Calculated properties

We ran HSE06 on NbLi3S3Te (R3m) ((0001)-plane biaxial strain: +1%) and found that its calculated smallest direct gap is 3.371 eV.
When Bi7Sb (R3m) is calculated with r²SCAN, the highest zone-centre vibration of the computed cell is 128.9 cm⁻¹ and the energy of mixing from Bi and Sb in the R-3m structure is -0.109 meV/atom.
We ran MS1 on Hg4SSe2Te (R3m) and found that its formation energy is -0.18 eV/atom.
We ran HSE06 on ZrGeO4 (I41/a) ((100)-plane biaxial strain: -0.8%) and found that its calculated band gap is 5.83 eV.
When YLi2RbCl6 (R-3) is calculated with r²SCAN, the volume is 29.3 Å³/atom.
When V5Ta (C2/m) is calculated with r²SCAN, the lattice constant a is 7.430 Å, the lattice constant b is 4.287 Å, the lattice constant c is 5.313 Å, the density is 8.548 g/cm³, the mean distance to the nearest neighbour is 2.585 Å and the mean distance from Ta to its 8 nearest neighbours is 2.656 Å.
We ran r²SCAN+D3(BJ) on GaAsSiS (P3m1) and found that its volume is 22.3 Å³/atom.
We ran HSE06 on Sc2Nb2SnGe (Imma) and found that its volume is 20.2 Å³/atom.
We ran r²SCAN on ScLuS2O6ClF (Pm) and found that its volume is 16.3 Å³/atom.
When Sc2Cu2SeSTe2 (C2) (lattice parameters set to Cu2Ga2SeSTe2 values) is calculated with r²SCAN, the mean distance to the nearest neighbour is 2.356 Å and the mean distance from the Sc site to its 4 nearest neighbours is 2.595 Å.
When Ni2WTa3 (Fmm2) is calculated with r²SCAN, the density of states within about 0.4 eV of the Fermi level is 0.800 states/eV per atom, the highest zone-centre vibration of the computed cell is 353.1 cm⁻¹ and the energy of mixing from W2Ni and Ta2Ni in the I4/mcm structure is -13.49 meV/atom.
We ran OFR2 on GaInCu2Ti2 (P-6m2) (lattice parameters set to Ti2Pd2InGa values) and found that its density of states within about 0.2 eV of the Fermi level is 0.850 states/eV per atom.
When SnPb6S7 (R-3m) is calculated with PBEsol, the elastic constant C44 is 51.15 GPa, the Poisson's ratio (Hill average) is 0.266, the longitudinal speed of sound in a polycrystal is 3.745 km/s, the transverse speed of sound in a polycrystal is 2.116 km/s and the elastic Debye temperature is 238.3 K.
We ran r²SCAN on θ-Al2O3 (at 6 GPa) and found that its volume is 9.1 Å³/atom. As measured, Al2O3 (C2/m) at ambient pressure has a volume of 9.37 Å³/atom (diffraction).
We ran PBEsol on In3BPSb3 (R3m) and found that its formation energy is 0.20 eV/atom.
When ZnGa2S2Te2 (C2) is calculated with PET-OMAD-S+D3(BJ) (machine-learned potential), the formation energy is -0.52 eV/atom.
When TiHf2Se4S2 (C2/m) is calculated with HSE06+D3(BJ), the calculated smallest direct gap is 0.861 eV.
When Pd2Nb (I4/mmm) is calculated with r²SCAN+SOC, the volume is 15.9 Å³/atom.
We ran r²SCAN on AlInAg2Pt2Ti2 (P-4m2) and found that its density is 10.70 g/cm³, its mean distance to the nearest neighbour is 2.726 Å, its lattice constant a is 4.418 Å, its lattice constant c is 6.710 Å and its mean distance from the Ag site to its 13 nearest neighbours is 2.909 Å.
We ran PBEsol on AuK3SeS (R3c) (remark: doubtful) and found that its hole mass (harmonic mean over directions) is 2.722 m_e.
We ran DD-r²SCANH on Pt2CdBaO6 (Amm2) and found that its calculated band gap is 2.20 eV.
We ran SOGGA on TiSiO4 (I41md) and found that its mean electron effective mass is 1.84 m_e.
We ran LDA on Hf3GeSn2 (P3m1) and found that its density of states within about 0.2 eV of the Fermi level is 0.701 states/eV per atom.
When wolframite-type NiMoO4 (P2/c) (-1% biaxial strain in the (010) plane) is calculated with MACE-MPA-0 (machine-learned potential) (remark: not the ground state), the energy relative to the unstrained cell is 1.802 meV/atom and the mean in-plane stress, positive in tension is -2.618 GPa.